Calculations on a neutral B interstitial in LaAgSb2 (space group P4/nmm) (32-atom cell, from the pure elements) with rev-vdW-DF2 (remark: doubtful: it includes the strain energy of another functional's geometry) yield a defect formation energy of 2.9 eV.

Calculations on Cd3Se3TeZn (010) (space group No. 8) (film thickness 6.4 Å) with DFT (r2SCAN) yield a calculated Eg of 2.2 eV.

Calculations on wurtzite CdO with DFT (PBEsol) yield a mean atomic volume of 16 A^3/atom. In experiments on CdO (Fm-3m), the volume is 12.94 Å³/atom (diffraction).

Calculations on InAl5 (space group P4/mmm) with DFT (PBEsol) yield a density of states within about 0.2 eV of the Fermi energy of 0.441 states/eV per atom.

With r2SCAN+D3(BJ), we obtain for MgO5Zn4 (010) (space group No. 71) (film thickness 6.4 Å) a CBM depth below vacuum of 3.3 eV. Experiment gives Zn0.8Mg0.2O (P63mc) an electron affinity of 3.7 eV (film, UPS and UV-vis Tauc gap).

Calculations on Cd2Te3Zn (space group No. 36) with hybrid DFT (HSE06) yield a calculated Eg of 1.7 eV.

Calculations on Ti2VC (space group P63/mmc) with DFT-LDA (remark: doubtful: the cell's symmetry or starting geometry may have kept it from a lower structure) yield a density of states within about 0.4 eV of the Fermi energy of 1.052 states/eV per atom.

Calculations on O2Ti (001) (space group No. 62) (film thickness 9.0 Å) with HSEsol yield a calculated Eg (direct) of 4.264 eV. When bulk O2Ti (anatase, I41/amd) is measured, the smallest direct gap is 3.5 eV.

With DFT (PBEsol), we obtain for Mo_V (next to 8 V) in CoV7 (space group No. 229) (1 of 28 replaced) a ΔE_sub of -0.2 eV.

Calculations on Ba2Si (001) (space group No. 62) (film thickness 10.0 Å) with hybrid DFT (HSE06) yield an ionization potential of 2.1 eV.

With DFT (r2SCAN), we obtain for Hf_W in As2W (space group No. 12) (1 of 12 replaced) an a-axis lattice constant of 9.132 Å, a unit-cell parameter b of 3.370 Å, a c lattice constant of 7.716 Å, a ⟨d⟩ from the doped site to its 11 NNs of 2.862 Å and a per-atom volume change ΔV/V0 of 1.260 %.

With DFT (r2SCAN), we obtain for CoMo4NbTa2W (space group No. 8) (remark: doubtful: it includes the strain energy of another functional's geometry) a formation energy of 0.0 eV per atom.

Calculations on Ga_B (site 1 of 2) in B4O7Sn (space group No. 31) (1 of 16 replaced) with MS-B86bl (remark: doubtful: it includes the strain energy of another functional's geometry) yield a ΔE_sub of 2.5 eV.

With r2SCAN+D3(BJ)-ATM, we obtain for Sb substituting for Te (site 5 of 5) in Bi4STe5 (space group P1) (1 in 15) a ΔE_sub of 1.1 eV.

With HSE06@PBE, we obtain for a two-dimensional crystal of Pb8S4SeTe3 (remark: doubtful) a CBM depth below vacuum of 2.9 eV.

Calculations on a two-dimensional crystal of GePdS3 (space group No. 36) (number of layers: 2) with hybrid DFT (HSE06) yield a calculated Eg (direct) of 2.235 eV.

Calculations on neutral H_i in HfO9Sr3V2 (space group No. 164) (30-site supercell) with DFT (r2SCAN) yield a maximum local spin moment of 0.860 Bohr magnetons.

With DFT (r2SCAN), we obtain for Zn_Co (site 2 of 3) in B4Co5La2 (space group No. 69) (1 of 15 replaced) a density of states within about 0.4 eV of the Fermi energy of 0.456 states/eV per atom.

With DFT (r2SCAN), we obtain for CuK2S4V (100) (space group No. 70) (film thickness 6.7 Å) a mean nearest-neighbour (NN) spacing of 2.425 Å, a height difference between the highest and lowest nuclei in the film of 6.030 Å and a minimum distance between any two atoms of 2.098 Å.

Calculations on Te6Zr5 (space group No. 164) with optB86b-vdW (remark: doubtful: it includes the strain energy of another functional's geometry) yield a formation energy of -0.9 eV per atom.

With DFT (r2SCAN), we obtain for Cu2Sb-type MnAlGe (space group P4/nmm) a density of states within about 0.4 eV of the Fermi energy of 0.344 states/eV per atom, a spin polarization near the Fermi level of 32.52 % and a maximum local spin moment of 2.604 Bohr magnetons. Experiment gives it an ordered moment of 1.4 μB (powder, for Mn, neutron diffraction).

With DFT (PBEsol), we obtain for neutral Vac_In in InMn2Pd4Sn (space group No. 166) (32-atom simulation cell, with respect to the elemental phases) a defect formation energy of 2.5 eV.

Calculations on Mn3NiTa2 (space group No. 194) with MACE-MPA-0 (machine-learned potential) yield a formation energy of -0.3 eV per atom.

Calculations on Ag8GaIn2 (space group No. 12) with optB88-vdW (remark: doubtful: it includes the strain energy of another functional's geometry) yield a formation energy of 0.0 eV per atom.